DFT results

Al2BN3 [P63mc] / DFT-PBEsol / volume: 9.0 Å^3/atom
NiCo2Fe3 [#123], +1% biaxial strain in the (100) plane / DFT-PBE / volume: 11.6 Å^3/atom
VLiC2O6 [#155] / PET-OMat-S (machine-learned potential) / volume: 10.2 Å^3/atom
TaNbSi2 [#25] / DFT-PBEsol / volume: 15.6 Å^3/atom
B2 RhAl [Pm-3m] / DFT-PBE / volume: 13.5 Å^3/atom
Cd4CuGaO6 [P2/m], at 1.5 GPa / PET-OMat-S (machine-learned potential) / volume: 12.7 Å^3/atom
Zn2SSe [#160], at 3 GPa / Stillinger-Weber (force field) / volume: 20.7 Å^3/atom
21R-SiC [#160] / PET-OMAD-S (machine-learned potential) / volume: 10.3 Å^3/atom; vs experimental value: SiC (P3m1): volume 10.34 Å³/atom (diffraction)
Pb2NaCsBr6 [#123], at 2 GPa / DFT-PBE / volume: 39.4 Å^3/atom
α-Al3Y, -1.2% biaxial strain in the (0001) plane / DFT (LDA) / volume: 18.3 Å^3/atom
Pt9Fe [#187] / PET-OMat-S (machine-learned potential) / volume: 15.4 Å^3/atom
Al6GaP7 [#8] / DFT-r2SCAN / volume: 20.5 Å^3/atom